Computed values

crystal, space group, case, theory, remark, result, experimental value
Zn4ZrBi2As2, P4/mmm, -, r²SCAN+SOC, -, theoretical energy band gap 0.00 eV, -
nitratine (sodium nitrate), R-3c, at 6 GPa, PW91, -, "theoretical direct gap Eg,dir 3.380 eV", -
As4 Na4 Ni1 Pd1, C2/m, -, PET-OMat-S (machine-learned potential), -, enthalpy of formation -0.39 eV/atom, -
Au1 Bi2 Pd1 Sn6, C2, on the lattice of NiAuSn6Bi2, PBEsol, -, theoretical energy band gap 0.00 eV, -
Al4 As5 Ga2 P1, P3m1, -, MACE-MPA-0 (machine-learned potential), -, atomic volume 23.1 Å³/atom, -
ScSbSeTe2, Cm, -, PET-OMat-S (machine-learned potential), -, lowest q = 0 optical phonon frequency ν_opt (minus sign if imaginary) 40.87 1/cm, -
Lu2 N3 Y1, Immm, -, PBE, -, bulk modulus K 165 GPa, -
diniobium nitride, P-3m1, -, PET-OMat-S (machine-learned potential), -, lowest q = 0 optical phonon frequency ν_opt (minus sign if imaginary) 123.0 1/cm, -
Se1 Sr1 Te1 Zn1, R3m, -, PBEsol, -, electron effective mass 0.28 mₑ, -
Ag1 Cu2 Pt1, R-3m, -, PET-OMAD-S (machine-learned potential), -, enthalpy of formation -0.02 eV/atom, -
F2 Fe2 O1 S2 Sr2, I4/mmm, +2% uniaxial strain along [100], PBE, -, unit cell dimension c 18.15 Å; crystal density 4.506 g cm⁻³; average nearest-neighbor distance ⟨dNN⟩ 2.353 Å; shortest F nearest-neighbour distance 2.479 Å; maximum distance from F to its first-shell neighbors 2.510 Å; mean lateral strain ε_lat -0.683 %, "unstrained F2 Fe2 O1 S2 Sr2 (tetragonal layered oxychalcogenide, I4/mmm): a = 4.036, c = 17.991 Å (300 K, neutron powder diffraction)"
Hf1 I8 Ti1, P2, -, SevenNet-l3i5+D3(BJ) (machine-learned potential), -, enthalpy of formation -1.14 eV/atom, -
Mo1 Ti1, C2/m, -, PET-OMat-S (machine-learned potential), -, atomic volume 16.2 Å³/atom, -
Fe3 Ni5, Pmm2, -, r²SCAN, doubtful: it includes the strain energy of another functional's geometry, enthalpy of formation -0.04 eV/atom, -
Hf1 Ni4 Si4 Zr1, Cmmm, +1% uniaxial strain along [010], rSCAN, -, average DOS within approximately ±0.2 eV of the Fermi level 0.520 states/eV per atom, -
La1 Na1 O6 Ru2, Fm-3m, -, PBEsol, -, total magnetic moment per atom 0.29 μB per atom, -
B1 Gd3 Ni7 P1, P63/mmc, -, PBE+U, -, total magnetic moment per atom 1.80 μB per atom, -
FeCo, Pm-3m, on the lattice of FePd, PBEsol, -, total magnetic moment per atom 2.41 μB per atom, "unstrained FeCo (CsCl type (B2), Pm-3m): saturation moment per atom 2.35 μB (atomically ordered)"
As1 Au2 P1 Pb1, Amm2, -, SevenNet-0 (machine-learned potential), -, atomic volume 24.0 Å³/atom, -
CsCl-type TiAu, -, -, TPSS, -, atomic volume 17.2 Å³/atom, volume 17.23 Å³/atom (diffraction)
zinc-blende cadmium telluride, F-43m, -0.5% biaxial strain in the (110) plane, PBE, -, E_strain 0.357 meV/atom; average of the two in-plane principal stresses (tension taken as positive) -0.314 GPa, -
Ba3 Nb2 O9 Sr1, P63/mmc, at 4 GPa, PBE, doubtful, electron effective mass 1.45 mₑ, -
Mn5 Si3, P63/mcm, -, LDA, -, average DOS within approximately ±0.4 eV of the Fermi level 1.112 states/eV per atom, -
Ge2 Pd1 Pt3 Si2, Pm, at 2 GPa, PW91, -, average DOS within approximately ±0.2 eV of the Fermi level 0.257 states/eV per atom, -